According to r²SCAN+rVV10, KBaP (space group P63/mmc) has a calculated minimum direct band gap of 1.25 eV. At the HSE06 hybrid DFT level, K2Ta3Br9 (space group C2/m) shows a calculated minimum direct band gap of 1.79 eV. Experimentally, MnSe (F-43m) has a band gap of 3.4 eV (film). According to r²SCAN+rVV10, MnSe (space group P4/nmm) has a calculated minimum direct band gap of 2.21 eV. At the HSE06 hybrid DFT level, Zn3PICl2 (space group Pm) shows a calculated minimum direct band gap of 2.85 eV. At the HSE06 hybrid DFT level, orthorhombic BiBr₂Cl (space group Pnma, #62) shows a calculated minimum direct band gap of 3.75 eV. According to DFT (PBEsol), monoclinic WB₂O₆ (space group Cm, #8) has a calculated minimum direct band gap of 3.27 eV and a calculated band gap with SOC of 2.82 eV. According to HSE06 hybrid DFT, cubic potassium hexachlorohafnate(IV) has a calculated minimum direct band gap of 5.34 eV. At the HSE06 hybrid DFT level, orthorhombic K₂PtP₂ (space group Cmcm, #63) shows a calculated minimum direct band gap of 1.37 eV. According to HSE06 hybrid DFT, tetragonal Sr₃PbSe₂S₂ (space group I4/mmm, #139) has a calculated minimum direct band gap of 2.10 eV, a calculated band gap with SOC of 1.34 eV, a density of 4.98 g cm⁻³ and a decomposition energy ΔE_d (compound minus competing phases) of 21 meV per atom. At the HSE06 hybrid DFT level, n = 2 Ruddlesden–Popper Sr₃Ti₂O₇ shows a calculated minimum direct band gap of 3.73 eV. At the HSE06 hybrid DFT level, tetragonal magnesium gallium sulfide (space group I4̄, #82) shows a calculated minimum direct band gap of 3.97 eV. In the lab, TaSbO4 (stibiotantalite, Pna21) shows a density of 7.5 g/cm³ (single crystal, specific gravity). In the lab, TaSbO4 (Pna21) shows a band gap of 3.7 eV (powder, diffuse reflectance). According to HSE06 hybrid DFT, monoclinic TaSbO₄ (space group C2/c, #15) has a calculated minimum direct band gap of 3.46 eV, a density of 7.41 g cm⁻³ and a decomposition energy ΔE_d (compound minus competing phases) of -21 meV per atom. At the HSE06 hybrid DFT level, monoclinic iodine(V) oxide (space group P2₁/c, #14) shows a calculated minimum direct band gap of 4.09 eV and a calculated band gap with SOC of 3.95 eV. According to HSE06 hybrid DFT, monoclinic CClOF₃ (space group Cm, #8) has a calculated minimum direct band gap of 5.25 eV. According to HSE06 hybrid DFT, orthorhombic RbAuTe (space group Pmma, #51) has a calculated minimum direct band gap of 1.60 eV. At the r²SCAN+rVV10 level, tetragonal K₂HgO₂ (space group I4/mmm, #139) shows a calculated minimum direct band gap of 2.68 eV. According to HSE06 hybrid DFT, monoclinic Hg₃TiMoO₂F₈ (space group Pc, #7) has a calculated minimum direct band gap of 3.31 eV. At the HSE06 hybrid DFT level, K2ZnSn2Se6 (space group P4/ncc) shows a calculated minimum direct band gap of 2.54 eV. At the HSE06 hybrid DFT level, rhombohedral potassium tin tribromide (space group R3̄, #148) shows a calculated minimum direct band gap of 3.83 eV. At the HSE06 hybrid DFT level, monoclinic beryllium titanate (space group C2/m, #12) shows a calculated minimum direct band gap of 4.08 eV. According to HSE06 hybrid DFT, tetragonal perovskite rubidium tantalate has a calculated minimum direct band gap of 4.22 eV and a calculated band gap with SOC of 3.48 eV. According to HSE06 hybrid DFT, hexagonal KGe₃TaO₉ (space group P6̄c2, #188) has a calculated minimum direct band gap of 5.75 eV. According to HSE06 hybrid DFT, monoclinic MnCd₂P₂ (space group C2/m, #12) has a calculated minimum direct band gap of 1.24 eV. At the HSE06 hybrid DFT level, orthorhombic ordered Mg₀.₅Zn₀.₅As₂ (space group F222, #22) shows a calculated minimum direct band gap of 1.76 eV. At the r²SCAN+rVV10 level, monoclinic mercury(I) tungstate (space group P2/c, #13) shows a calculated minimum direct band gap of 2.64 eV. According to HSE06 hybrid DFT, Sr2Pb2Al2O7 (space group P-3m1) has a calculated minimum direct band gap of 4.24 eV, a density of 6.12 g cm⁻³ and a decomposition energy ΔE_d (compound minus competing phases) of 40 meV per atom. At the HSE06 hybrid DFT level, Li10N3Br (space group P-6m2) shows a calculated minimum direct band gap of 2.81 eV, a density of 1.78 g cm⁻³ and a decomposition energy ΔE_d (compound minus competing phases) of -6 meV per atom. According to HSE06 hybrid DFT, monoclinic Na₂Zn(N₃)₄ (space group C2/m, #12) has a calculated minimum direct band gap of 4.04 eV. According to HSE06 hybrid DFT, CaH2 (space group Fm-3m) has a calculated minimum direct band gap of 4.16 eV. According to r²SCAN+rVV10, orthorhombic Ba(OH)F (space group Imm2, #44) has a calculated minimum direct band gap of 5.72 eV. According to HSE06 hybrid DFT, cubic Cs₂LiAlCl₆ (space group Fm3̄m, #225) has a calculated minimum direct band gap of 5.35 eV and a density of 3.26 g cm⁻³. According to HSE06 hybrid DFT, monoclinic sodium bisulfide (space group P2₁/m, #11) has a calculated minimum direct band gap of 4.39 eV.